AlCu2InO4 (C2/m) by DFT-r2SCAN → lowest optical phonon frequency at Γ (imaginary shown as negative) 104.9 1/cm, average lattice thermal conductivity at 300 K 19.36 W m⁻¹ K⁻¹, κ_l,avg (300 K, no isotope scattering) 19.54 W m⁻¹ K⁻¹
AgLiO2 (Pmna) by DFT-PBEsol → mean atomic volume 11.4 Å^3/atom
Li4RaSb2 (R-3m) by DFT-PBEsol → mean atomic volume 24.8 Å^3/atom
Ag4BaSe6Sr3 (Cm) by DFT-PBEsol → mean atomic volume 25.4 Å^3/atom
GaN2Sc (P2/m), (100) biaxial strain, ε = +2.4% by DFT-r2SCAN → lowest optical phonon frequency at Γ (imaginary shown as negative) -111.2 1/cm
cubic cadmium(II) fluoride by PET-MAD-S 1.6 (machine-learned potential) → mean atomic volume 13.0 Å^3/atom; vs experiment: volume 13.03 Å³/atom (diffraction)
B3 magnesium selenide by SOGGA11 (remark: doubtful: the cells may be in different spin or electronic states, so their differences needn't come from the stated change) → mean atomic volume 27.5 Å^3/atom
Br4K2NaRb (P2/m), +3% (001) biaxial strain, out-of-plane dimension fixed by HSE03 → calculated lowest direct bandgap 4.916 eV
KRbH2F4 (I422), at 8 GPa by DFT-r2SCAN → unit cell dimension a 5.452 Å, unit-cell parameter c 6.537 Å, calculated density 3.463 g/cm3, average nearest-neighbor distance 1.507 Å, shortest H–X distance (X in the first shell) 1.126 Å, distance from H to its farthest first-shell neighbor 1.126 Å
O4SiSn (Cmmm), -4.5% (001) biaxial strain, out-of-plane dimension fixed by G0W0+BSE → n_BSE(589 nm) 1.830
Zn2Ge2P2SbAs (P1) by DFT-HSE06 → calculated VBM–CBM gap 1.22 eV
AgCuHfMgTe4 (I-4) by DFT-PBEsol → mean atomic volume 30.6 Å^3/atom
BrCa3Cl5 (Amm2) by DFT-HSE06 → calculated lowest direct bandgap 6.234 eV
lead hafnate (Ima2) by DFT-PBEsol → relative permittivity ε_r (electronic contribution, averaged over directions) 5.718, zero-frequency electronic refractive index (directional average) 2.391
Ba2CuNPt (P4/mmm) by DFT-PBEsol → lowest optical phonon frequency at Γ (imaginary shown as negative) 39.05 1/cm
BiCl6Fr (R-3) by DFT-HSE06 → mean atomic volume 35.2 Å^3/atom
CGe2Mo2Sn (I-4m2) by DFT-HSE06 → calculated VBM–CBM gap 0.00 eV
C3Hf2V2 (I4/mmm) by AM05 → density of states N(E) averaged over approximately E_F ± 0.2 eV 0.801 states/eV per atom
AlCuTa (P-62m) by vdW-DF-cx → density of states N(E) averaged over approximately E_F ± 0.2 eV 0.534 states/eV per atom
L12 MnPt3 by DFT-PBEsol → net magnetization 1.05 μ_B/atom; vs experiment: saturation moment per atom 1.01 μB
La3LuAg4O4 (I4mm) by SevenNet-l3i5 (machine-learned potential) (remark: without LO-TO splitting) → highest phonon wavenumber at q = 0 (without LO–TO splitting) 536 1/cm
BaO8Si2Sr2Zn (P-3m1), (11-20) biaxial strain, ε = -0.75% by DFT-r2SCAN → static dielectric constant ε_0 17.1
InGaAl2Sb4 (Amm2) by PET-MAD-S 1.6 (machine-learned potential) → heat of formation -0.23 eV atom⁻¹
ZrGaSe (P4/nmm) by DFT-PBEsol → lowest optical phonon frequency at Γ (imaginary shown as negative) 94.49 1/cm